Simulation summary

CuCo₂BiO₄ in C2/m by PBEsol -> shortest Cu–neighbor distance in the first coordination shell 2.176 Å, maximum distance from Cu to its first-shell neighbors 2.176 Å
HInO₂ in Pmn2₁, -3% [001] uniaxial strain by PBEsol -> electron effective mass m* 0.23 mₑ
Ta2NbN3 in P-6, +2% biaxial strain in the (10-10) plane by PBEsol -> ΔE vs. the undeformed cell 16.70 meV atom⁻¹, average in-plane normal stress (+ tensile, − compressive) 11.99 GPa
2H-CuScO₂ in P6₃/mmc, under biaxial strain of -1% in the (0001) plane by PBE -> ΔE vs. the undeformed cell 2.069 meV atom⁻¹, average in-plane normal stress (+ tensile, − compressive) -2.267 GPa
TiSiC₂ in P6₃mc, -1.5% [11̄00] uniaxial strain by GLLB-SC -> calculated band gap Eg 1.87 eV
ZrP₂ in Pnma by r2SCAN (remark: doubtful: the average over energy may be far from the value at the Fermi level itself, and can even change the other way) -> electronic density of states near the Fermi level (within about 0.4 eV) 0.162 states/eV per atom
Ru₂GeSi in Pmn2₁ by PBEsol -> electronic density of states near the Fermi level (within about 0.2 eV) 0.751 states/eV per atom
VW₃Ge₄Si₄ in Imm2, pressure: 5 GPa by PBE -> electronic density of states near the Fermi level (within about 0.4 eV) 0.279 states/eV per atom
NaBiHf₂O₆ in P4mm by PBEsol -> calculated lowest direct bandgap 2.831 eV
W7Mo in P-4m2 by GFN1-xTB (tight binding) -> volume 17.8 Å³ per atom
TiSn₂S₃Se₃ in P3m1 by LDA -> volume 21.5 Å³ per atom
zinc-blende CdTe in F-43m, -2.4% uniaxial strain along [110] by PBE -> volume 35.5 Å³ per atom; vs observed: unstrained CdTe (F-43m): volume 34.01 Å³/atom (diffraction)
rhombohedral perovskite BaTiO₃ by GW (G0W0@LDA) -> calculated lowest direct bandgap 4.003 eV; vs observed: BaTiO3 (tetragonal, P4mm): smallest direct gap 3.05 eV (single crystal, 298 K, from k^2 extrapolation, optical absorption edge)
GeSi₃O₈ in C2, (100) biaxial strain, ε∥ = +2%, ε⊥ = 0 by LDA -> ΔE vs. the undeformed cell 1.045 meV atom⁻¹, average in-plane normal stress (+ tensile, − compressive) 0.750 GPa
beta-Ge₃N₄ in P6₃/m by MACE-MPA-0+D3(BJ) (machine-learned potential) -> volume 12.5 Å³ per atom
Co₅Pd₂ in C2/m, under biaxial strain of -1.5% in the (100) plane by PBEsol -> a 8.525 Å, b-axis length 2.541 Å, cell length c 7.457 Å, theoretical density 10.46 g/cc, avg. NN distance rNN 2.426 Å, shortest Co–neighbor distance in the first coordination shell 2.343 Å